Calculated properties

crystal; symmetry; system; functional; remark; result; experimental value
tetragonal Mg6Zn2BN; P4/mmm, no. 123; Va_B⁰, cell size N_atoms = 40; GGA-PBEsol; -; density of states within about 0.4 eV of the Fermi energy 0.340 states/eV per atom; -
rhombohedral magnesium aluminum oxide (MgAl2O4); R3m, no. 160; Sn_Al (4-fold site), 1 in every 8 substituted; PET-OMat-S (machine-learned potential); -; substitution energy 4.7 eV; -
tetragonal AgPt; P4/mmm, no. 123; -; SevenNet-l3i5 (machine-learned potential); -; V/N 17 Å³/atom; -
tetragonal TaVC2; P4/mmm, no. 123; (110) surface, 4.4 Å thick; GGA-PBE; -; "mean nearest-neighbour distance 2.072 Å; film thickness (nucleus to nucleus) 2.210 Å; smallest interatomic separation 2.032 Å"; -
wurtzite cadmium telluride; P6_3mc, no. 186; (10-10) surface, 11.9 Å thick; HSE06@PBE; -; calculated smallest direct gap 1.952 eV; CdTe (P63mc): band gap 1.47 eV (film, UV-Vis absorption)
ruthenium metal (Ru); -; -; LDA; -; calculated band gap Eg 0.0 eV; band gap 0 eV (hexagonal, a metal, no gap)
TaHfSe4; P2/m; sheet, 2 layers; PBE+D3(BJ); -; density of states within about 0.2 eV of the Fermi energy 0.359 states/eV per atom; -
trigonal Sn2PbSeTe2; P3m1, no. 156; Va_Sn⁰ (next to 6 Te), cell size N_atoms = 24; GGA-PBEsol; -; "average outward relaxation of the first-neighbor shell around the defect -0.074 Å; max. displacement of host atoms 0.231 Å"; -
Hf2Sn2TeS3Se4; -; sheet; GGA-PBE; -; formation energy from the elements -0.8 eV/atom; -
Mg3CuO4; Pm-3m; neutral Cu vacancy, 32-atom cell, from the pure elements; SevenNet-0 (machine-learned potential); -; energy of formation 0.6 eV; -
β-gallium(II) selenide; -; -; LDA; -; V/N 24 Å³/atom; volume 24.13 Å³/atom (diffraction)
tetragonal Fe2Co3Ni3; P-4m2, no. 115; -; PET-OMat-S (machine-learned potential); -; bulk modulus 175 GPa; -
orthorhombic Ge2N2O; Cmc2_1, no. 36; -; SevenNet-0 (machine-learned potential); -; formation energy from the elements -0.6 eV/atom; -
cubic Ru3RhAl4; Im-3m, no. 229; Al_Rh⁰, 32-atom supercell, referenced to the pure elements; vdW-DF-cx; doubtful: it includes the strain energy of another functional's geometry; energy of formation 1.2 eV; -
trigonal HfSeTe; P3m1, no. 156; -; PBE+D3(BJ); -; "density of states within about 0.2 eV of the Fermi energy 0.221 states/eV per atom; avg. Fermi velocity vF 4.167 10⁵ m/s"; -
rhombohedral IGZO (InGaZnO4); R3m, no. 160; Li_Zn, 1 in every 4 substituted; LDA; doubtful: it includes the strain energy of another functional's geometry; substitution energy 1.1 eV; -
ordered Ta0.8Nb0.2C; -; (100) slab, film thickness ~9 Å, {211}-oriented with respect to the parent cubic axes, Hf in place of the outermost Ta; GGA-PBEsol; -; density of states within about 0.2 eV of the Fermi energy 0.409 states/eV per atom; -
beta-SbO2; C2/c; Te substituting for Sb (4-fold site), 1 in 12; r2SCAN+D3(BJ)-ATM; doubtful: it includes the strain energy of another functional's geometry; substitution energy 2.9 eV; -
triclinic Ba2NaAgCu2O4; P-1, no. 2; Pd_Cu (6-fold site), 1 in every 6 substituted; HSE06; -; "calculated highest occupied to lowest unoccupied eigenvalue gap 1.605 eV; net magnetic moment of the simulation cell (spin only) 1 μB; largest local magnetic moment (spin contribution) 0.579 μB"; -
orthorhombic ordered HgSe0.25Te0.75; Fmm2, no. 42; -; PBE+D3(BJ); -; calculated band gap Eg 0.0 eV; -
α-cesium hydrogen difluoride; -; S_F, 1 in every 16 substituted; GGA-PBEsol; -; "a 6.165 Å; cell parameter along the c axis 7.822 Å; average distance from the dopant atom to the nearest neighboring atom 1.633 Å; volume change per atom 3.774 %"; -
rhombohedral MgPbSSe; R3m, no. 160; (11-20) surface, 6.1 Å thick; GGA-PBE; -; electron affinity (EA) 3.8 eV; -
monoclinic W2As3; C2/m, no. 12; Va_W⁰ (8-fold site), 30-atom host supercell, As-rich regime; GGA-PBEsol; -; energy of formation 1.5 eV; -
orthorhombic ordered In0.5Ga0.5N; Pmc2_1, no. 26; (010) surface, 11.7 Å thick; GGA-PBEsol; -; surface energy γ 1.6 J/m^2; -